[DFT-LDA] Y₄CS₂ in #65: electronic DOS in a window of about ±0.4 eV centered on the Fermi energy = 0.557 states/eV per atom
[HISS] KSrRhH₆ in #216, (1 1 0) facet, 8.1 Å slab (remark: doubtful: it includes the strain energy of another functional's geometry): surface energy = 0.42 J/m²
[PBEsol+DMFT] NiTa2O6 in P42/mnm, Mn substituting for Ni, 1 in 4: largest local d moment surviving at long times in the paramagnet = 4.782 Bohr magnetons, maximum equal-time d-shell moment = 4.805 Bohr magnetons
[HSE06 hybrid DFT] Au₃Ag in #25, neutral point defect Au_Ag, 32-atom host supercell: electronic DOS in a window of about ±0.4 eV centered on the Fermi energy = 0.217 states/eV per atom
[HSE06 hybrid DFT] MgCd2Zn4S7 in Cm, neutral S vacancy (site 3 of 7), 28-atom cell: mean radial shift ⟨Δr⟩ of the defect's first neighbours (negative if inward) = -0.162 Å, largest host-atom relaxation distance = 0.613 Å
[r2SCAN meta-GGA] PtNi5Al6 in Pmmm: a = 2.922 Å, b-axis lattice constant = 5.776 Å, unit-cell edge length c = 8.677 Å
[HSE06 hybrid DFT] HfV2O7 in Pa-3, Zr substituting for Hf, 1 in 4: calculated max. energy gap near E_F = 4.112 eV, calculated ε(lowest unoccupied) − ε(highest occupied) = 4.112 eV
[DFT (PBEsol)] K₂VBr₆ in #225, (1 1 1) facet, 17.6 Å slab: magnetic moment per atom = 0.11 μ_B/atom
[HISS] Ga₄PAs₃ in #115, neutral point defect P_As (site 2 of 2), 32-atom host supercell: calculated max. energy gap near E_F = 2.095 eV, calculated ε(lowest unoccupied) − ε(highest occupied) = 2.095 eV [observed: Ga4PAs3 (alloy, F-43m): band gap 1.72 eV (film, photoluminescence)]
[r²SCAN+SOC] PbSnS₂ in #12, (0 1 0) facet, 12.3 Å slab (remark: doubtful: the cells may differ in a second way, such as a distortion that only some of them made, so their differences needn't come from the stated change): ionization potential (IP) = 4.60 eV
[HSE12s+SOC] InGaAl2O6 in C2/c, (001) surface, 7.8 Å film (remark: doubtful: it includes the strain energy of another functional's geometry): surface energy = 1.53 J/m²
[r2SCAN meta-GGA] Sc₂PtSn in #11, (0 1 0) facet, 4.4 Å slab (remark: doubtful: the gap is so narrow that the bands may be crossed or inverted): calculated smallest direct gap = 0.042 eV
[DFT (PBEsol)] TaIrAl in P-62m, Pt substituting for Ir (next to 6 Al, 2 Ir and 3 Ta), 1 in 9: electronic DOS in a window of about ±0.4 eV centered on the Fermi energy = 0.445 states/eV per atom
[r2SCAN meta-GGA] 2H-TaSe₂ in #194, point defect La_Ta, 1 of 8 replaced (remark: doubtful: it includes the strain energy of another functional's geometry): substitution energy = -0.13 eV
[r²SCAN+SOC] ScNbN₂ in #194, (112̄0) facet, 7.6 Å slab: calculated bandgap = 0.00 eV
[mTASK] BaSbAs₂ in #12: electronic DOS in a window of about ±0.4 eV centered on the Fermi energy = 0.034 states/eV per atom
[PBEsol+D3] Ca₂Au₂Zn in #127, (1 0 0) facet, 11.0 Å slab (remark: doubtful: it includes the strain energy of another functional's geometry): surface energy = 1.25 J/m²
[HSE06 hybrid DFT] Tl₂SiSe₃ in #2, neutral point defect V_Se (site 1 of 3), 36-atom host supercell: calculated max. energy gap near E_F = 2.153 eV, calculated ε(lowest unoccupied) − ε(highest occupied) = 2.153 eV [observed: undoped Tl2SiSe3 (phase not stated): band gap 2.1 eV]
[r2SCAN meta-GGA] LaPtAlSi₂ in #107, neutral point defect Laᵢ, 45-atom host supercell: electronic DOS in a window of about ±0.4 eV centered on the Fermi energy = 0.345 states/eV per atom
[r2SCAN meta-GGA] Rb₂CuVS₄ in #70, (0 1 0) facet, 16.6 Å slab: ionization potential (IP) = 4.43 eV
[r2SCAN meta-GGA] HgI₂, neutral point defect V_Hg in a sheet, 24-atom host supercell (remark: doubtful): ionization potential (IP) = 6.44 eV
[PET-OMat-S (machine-learned potential)] TiVRuSi₂ in #26 (remark: doubtful: the cell and its end members may not have kept one structure): ΔH_mix relative to Ti₂RuSi₂ (P4/mbm) and V₂RuSi₂ (P4/mbm) = -0.576 meV per atom
[HSE06 hybrid DFT] TaGeTe4, sheet: WF = 4.50 eV
[DFT (PBEsol)] Mg₆Sn₅Bi in #71: electronic DOS in a window of about ±0.4 eV centered on the Fermi energy = 0.443 states/eV per atom, VRH shear modulus G = 11.44 GPa, polycrystalline Young's modulus (Hill) = 31.85 GPa, Poisson's ratio (Hill) = 0.392, longitudinal wave speed c_L in a polycrystal = 3.419 km/s, aggregate shear-wave velocity V_S = 1.438 km/s
[DFT-LDA] InGa₂AlSe₆ in #15, (1 1 0) facet, 8.4 Å slab: surface energy = 0.42 J/m²
[r2SCAN meta-GGA] RbCuO2 in C2/c, (100) surface, 12.7 Å film: ionization potential (IP) = 4.49 eV
[r2SCAN meta-GGA] Hf₄C₃O in #65, point defect N_C (site 1 of 2), 1 of 12 replaced: electronic DOS in a window of about ±0.4 eV centered on the Fermi energy = 0.218 states/eV per atom
[r²SCAN+D3(BJ)] CsIn₅S₈ in #12, neutral point defect V_In (site 2 of 3), 28-atom host supercell: net spin magnetisation per cell = 1 Bohr magnetons, highest spin magnetic moment among all atomic sites = 0.342 Bohr magnetons
[DFT (PBEsol)] LiSr₃IrO₆ in #167, point defect Ru_Ir, 1 of 4 replaced: substitution energy = -0.77 eV
[DFT (PBEsol)] YSi3 in I4/mmm, Bi substituting for Y (12-fold site), 1 in 8 (remark: doubtful): substitution energy = 4.27 eV
[r²SCAN+D4] MgCdS2 in P-4m2, (100) surface, 14.2 Å film: ionization potential (IP) = 6.32 eV
[PET-OMat-S (machine-learned potential)] InBi₂ in #191: atomic volume = 32.2 Å3/atom